DFT results

* RhPd2 (P-3m1): r²SCAN cell volume per atom 14.7 Å³ per atom
* AgIn2SbTe2 (I-4m2): r²SCAN shear modulus 16 GPa, E-modulus 43 GPa
* Li2CuAs (P6_3/mmc): r²SCAN density ρ 4.27 g cm⁻³, ΔE vs. competing phases -15 meV atom⁻¹, crystal binding energy relative to isolated atoms 3.07 eV atom⁻¹, total density of states (TDOS) at E_F 0.08 per eV per atom
* Na3Zn2O4 (Pnnm): r2SCAN+rVV10 formation energy -1.47 eV atom⁻¹
* Sc3PN (Cmcm): r²SCAN cell volume per atom 15.8 Å³ per atom
* Ba8Sr8ThTi15O48 (Imm2): r2SCANh calculated SOC-corrected band gap 3.13 eV, density ρ 5.72 g cm⁻³, ΔE vs. competing phases 41 meV atom⁻¹
* Ba2MgB6O12 (R-3): r²SCAN elongation of the equilibrium morphology 1, flatness of the Wulff polyhedron 1.828, Wulff area ratio A_{hkl}/A_total for the dominant form 60 %, ⟨γ⟩_Wulff 0.54 J/m2, formation energy at a particle size of 5 nm -2.811 eV atom⁻¹, sphericity (Wulff construction) 0.87
* Ba3PbBr4F4 (P4mm): HSE06+D3 calculated minimum direct band gap 5.03 eV, calculated SOC-corrected band gap 4.26 eV, density ρ 5.92 g cm⁻³, ΔE vs. competing phases 9 meV atom⁻¹
* ordered Sb2Se1.5S1.5 (Pmc2_1), substitutional Pd impurity at the Sb site: r2SCAN+rVV10, against HSE06's band edges defect emission peak energy 0.75 eV, classical barrier for nonradiative carrier capture 0.38 eV
* MgCd2O3 (Cmc2_1), neutral O vacancy: HSE06 net magnetic moment of the vacancy supercell relative to the pristine supercell 0.00 μB
* K2Sc3Te6 (C2/m): r2SCAN+rVV10 formation energy -1.37 eV atom⁻¹
* Ir2ZrSi (Pnma): r²SCAN incompressibility 245 GPa
* Bi24AuSb7S48 (P1), (111) surface: r2SCAN+rVV10 (remark: may be polar) surface energy 0.31 J/m2
* Co2Ir (Cmcm), (001) surface: r2SCAN+rVV10 surface energy 2.51 J/m2
* Dy6Mn23 (Fm-3m): r²SCAN cell volume per atom 17.7 Å³ per atom
* Y2O2(O2) (C2/m), compare: mixture: PBEsol volume calculated with the PBEsol functional 12.63 Å³ per atom, PBEsol formation energy -3.063 eV atom⁻¹; vs expt.: Y2O2(O2) (P21/c): volume = 17.16 Å³/atom (diffraction)
* Ba3ZnTiWO9 (P6_3mc): HSE06 (remark: without LO-TO splitting) maximum zone-center phonon frequency (no LO-TO splitting) 851 cm^-1
* Cu2ZnSiSe3S (Pc): HSE06 formation energy -0.59 eV atom⁻¹
* Lu3Pd2Ga9(123) slab (Immm): PBEsol surface energy 1.18 J/m2
* Rb2GeSe3(20-1) slab (C2/m): r2SCAN+rVV10 surface energy 0.26 J/m2
* La2Pd2In(201) slab (P4/mbm): r²SCAN (remark: on (201), S next to La, H to La and Pd) r2SCAN dissociative adsorption energy of H2S (adjacent fragments) -2.34 eV
* LiZn2GaSe4 (I-42m): r2SCAN+rVV10 elongation of the equilibrium morphology 1.01, flatness of the Wulff polyhedron 1, Wulff area ratio A_{hkl}/A_total for the dominant form 56 %, ⟨γ⟩_Wulff 0.58 J/m2, formation energy at a particle size of 5 nm -0.826 eV atom⁻¹, sphericity (Wulff construction) 0.925
* ZnRuO4 (I-4): r²SCAN calculated minimum direct band gap 1.06 eV
* LaGeSbO6 (P312): r²SCAN (remark: without LO-TO splitting) maximum zone-center phonon frequency (no LO-TO splitting) 704 cm^-1
* face-centered cubic Rh(111) slab: r²SCAN (remark: on (111)) dissociative adsorption barrier of gas-phase CH4 (r2SCAN) 0.58 eV, ΔE‡_diss(CH4*, r²SCAN) 0.66 eV, r2SCAN transition-state energy for CH4 dissociation 0.58 eV, r2SCAN dissociative adsorption energy of CH4 (adjacent fragments) 0.01 eV
* Ba24Hf5WO36 (P-3): r²SCAN formation energy -3.04 eV atom⁻¹
* WNi6Zn (Cmmm): r²SCAN cell volume per atom 11.3 Å³ per atom
* Ba7HfN6 (Pbcn): HSE06 calculated band gap 2.14 eV
* Cs2Ti4O9 (C2/m): the study of doping limits (r2SCAN, against HSE06's band edges) E_CBM − E_pin for n-type doping 0.10 eV
* Pt3Ge2 (Pnma), native Pt interstitial: r²SCAN interstitial platinum binding energy -0.70 eV, lattice volume expansion due to a single platinum interstitial 23.5 Å3, change in total cell magnetisation on addition of one platinum atom 0.00 μB
* ordered Mg0.5Hg0.5Te (R3m): r²SCAN magnetization M 0.00 μB/atom
* witherite (BaCO3): r2SCAN+U ΔSCF, scaled to measurement predicted lowest Ce³⁺ 4f → 5d excitation energy 3.70 eV